Compound	Symmetry	System	Theory	Remark	Volume [Å³/atom]	measured
rock-salt TiC	-	under uniaxial strain of -2% in the [001] direction	GGA-PBEsol	-	9.8	unstrained TiC (Fm-3m): volume = 10.13 Å³/atom (diffraction)
As1 Ga1 In1 Sb1	P3m1	-	PET-OMat-S (machine-learned potential)	-	30.2	-
BaTiO3	Amm2	+3.6% biaxial strain in the (001) plane	rigid-ion Morse (force field)	doubtful	13.5	unstrained BaTiO3 (Amm2): volume = 12.87 Å³/atom (diffraction)
O5 Ti1 W1	Amm2	-	PET-OMat-S (machine-learned potential)	-	13.4	-
delafossite CuInO$_{2}$	R$\bar{3}$m	(11$\bar{2}$0) in-plane biaxial strain of +0.8%	GGA-PBEsol	-	13.8	unstrained CuInO2 (R-3m): volume = 13.60 Å³/atom (diffraction)
Mo1 O9 W2	P$\bar{3}$m1	-	GGA-PBE	-	14.0	-
Cu1 Hf5 Sn3	P6$_{3}$/mcm	(0001) in-plane biaxial strain of +2%	SevenNet-0 (machine-learned potential)	-	21.1	-
In1 Li1 Se2	P$\bar{4}$m2	-	r2SCAN meta-GGA	-	26.2	-
Ti6AlInC2	Pmma	-1.5% biaxial strain in the (100) plane	GGA-PBEsol	-	14.2	-
C2 Hf1 N2 Nb2 Ti1	P3m1	under uniaxial strain of +2% in the [11$\bar{2}$0] direction	DFT-LDA	-	10.6	-
PbCr2Nb2O9	Cmc21	-	PBE+U	-	13.6	-
Bi1 Li2 Nb1 O6	R3	-	MACE-MPA-0 (machine-learned potential)	-	12.4	-
Ba1 C1 Cl1 N1 S1	P2$_{1}$/m	-	GGA-PBE	-	24.3	volume = 23.32 Å³/atom (diffraction)
vacancy-ordered double perovskite Cs2I6Pd	-	-	PET-OMat-S (machine-learned potential)	-	44.0	-
Al3 Cu2 Ga3	P$\bar{4}$m2	-	PET-MAD-S 1.6 (machine-learned potential)	-	14.8	-
As1 Nb3 P3 Ta1	Cm	(001) in-plane biaxial strain of +3%	GGA-PBEsol	-	16.5	-
C2 Hf1 Ti1	R$\bar{3}$m	-	GGA-PBEsol	-	11.1	-
C54-TiSi$_{2}$	-	(001) in-plane biaxial strain of +1.2%	GGA-PBE	-	14.5	unstrained TiSi2 (Fddd): volume = 14.14 Å³/atom (diffraction)
Al1 B1 N2	P3m1	-	PET-MAD-S 1.6 (machine-learned potential)	-	8.2	-
YGaN2	R-3m	-	PET-MAD-S 1.6 (machine-learned potential)	-	11.9	-
KCrS2	R-3m	-2.4% biaxial strain in the (0001) plane	SevenNet-0 (machine-learned potential)	-	20.0	unstrained KCrS2 (R-3m): volume = 19.99 Å³/atom (diffraction)
C1 Zr1	P6$_{3}$/mmc	pressurized to 5 GPa	r²SCAN+rVV10+SOC	-	12.7	C1 Zr1 (Fm-3m) at ambient pressure: volume = 12.98 Å³/atom (298 K, diffraction)
Ge1 Mg1 O7 Si2	C2	-	r²SCAN+D3(BJ)	-	10.2	-
8H-SiC	-	under uniaxial strain of -0.5% in the [1$\bar{1}$00] direction	Vashishta (force field)	-	10.3	unstrained SiC (8-layer polytype, P63mc): volume = 10.34 Å³/atom (diffraction)
C2 Er1 Nb1	R$\bar{3}$m	-	GGA-PBEsol	-	12.4	-
Dy1 Ge3 Ni1	Cmmm	-	GGA-PBE	-	18.2	-
rock-salt ZrN	Fm-3m	-	MS2	-	12.0	volume = 11.99 Å³/atom (diffraction)
As2 Ba1 Ni2	C2/m	(001) in-plane biaxial strain of +0.8%	GGA-PBEsol	-	19.5	-
C1 Ge1 Pb1 Si1	P3m1	(0001) in-plane biaxial strain of -3.6%	GGA-PBEsol	-	18.7	-
B2 TiPt	Pm-3m	-	DFT-LDA	-	15.1	volume = 16.26 Å³/atom (diffraction)
Ta1 Ti3 W4	Cmmm	-	r2SCAN meta-GGA	-	16.4	-
B8 Cr3 V9	P2/m	-	GGA-PBE	-	9.6	-